Simulation summary

Calculations on the (010) surface of ZnMg5O6 in Cmmm, orthorhombic (slab thickness = 6.3 Å) with DFT-HSE06 yield a calculated lowest direct band-gap energy E_dir of 4.760 eV.
Calculations on SnSeS in P2/m, monoclinic with DFT-HSE06 yield a calculated band gap of 1.5 eV. Experiment gives SnSeS (alloy, P-3m1) a band gap of 1.59 eV (nanostructure, diffuse reflectance).
Calculations on Rh3Co2Ru7 in P-62m with DFT-PBE (remark: doubtful: it includes the strain energy of another functional's geometry) yield a ΔH_f of 0.1 eV atom⁻¹.
With DFT-PBE, we obtain for the (10-10) surface of NbReSi in P-62m (17.9 Å film) a surface energy per unit area of 2.6 J/m^2.
With PBE+D3(BJ), we obtain for Na4Li2CdBr8 in I4/mmm (remark: doubtful) a hole effective mass (harmonic mean over directions) of 1.553 m_e.
Calculations on a 2D form of HfSSe in P2/m, monoclinic (3-layer slab) with optB88-vdW yield a cleavage energy E_cl of 0.4 J/m^2.
Calculations on a neutral platinum monovacancy (V_Pt) in fluorite-type Al2Pt (supercell of 48 atoms, under aluminum-rich conditions) with DFT (LDA) (remark: doubtful: it includes the strain energy of another functional's geometry) yield a formation enthalpy of 1.0 eV.
With DFT-PBE, we obtain for the (11-20) surface of Ba2N in R-3m, rhombohedral (slab thickness = 10.1 Å) a workfunction of 2.1 eV.
With PBEsol+D3, we obtain for the neutral copper interstitial (Cu_i) in ordered Mg0.25Cd0.5Zn0.25S in Pm, monoclinic (supercell size: 32 atoms) a calculated maximum gap around the Fermi energy of 1.363 eV and a calculated energy gap between occupied and unoccupied states of 0.000 eV.
Calculations on the (100) surface of SrCl2 in Pnnm, orthorhombic (slab thickness = 9.9 Å) with r²SCAN+D3(BJ)-ATM yield a surface energy per unit area of 0.4 J/m^2.
With DFT-r2SCAN, we obtain for substitutional tin on the silicon site (Sn_Si) (next to 1 Co and 3 Ni) in Ni3CoSi8 in Pmmm, orthorhombic (1-in-16 replacement) a DOS near E_F (about ±0.4 eV) of 0.192 states/eV per atom.
Calculations on the (10-10) surface of NiAs-type VP in P63/mmc, hexagonal (slab thickness = 13.4 Å) with DFT-r2SCAN yield a DOS near E_F (about ±0.2 eV) of 0.842 states/eV per atom.
Calculations on the (001) surface of LiBeAs in P4/nmm (12.1 Å film) with PBEsol+D3(BJ) yield an EA of 2.1 eV.
Calculations on the (10-10) surface of AlInS3 in R-3, rhombohedral (slab thickness = 3.7 Å) with DFT (LDA) yield an EA of 4.8 eV.
With HSE06@PBE, we obtain for the (001) surface of alpha-cristobalite GeO2 in P41212, tetragonal (slab thickness = 7.3 Å) an EA of 5.8 eV.
Calculations on ordered PtSe1.5Te0.5 in P3m1, trigonal with PBE+D3(BJ) yield a lattice constant a of 3.850 Å, a unit cell dimension c of 9.666 Å, a volumetric mass density of 10.10 g/cm3, a mean nearest-neighbour distance of 2.568 Å and an average interlayer spacing of 9.666 Å.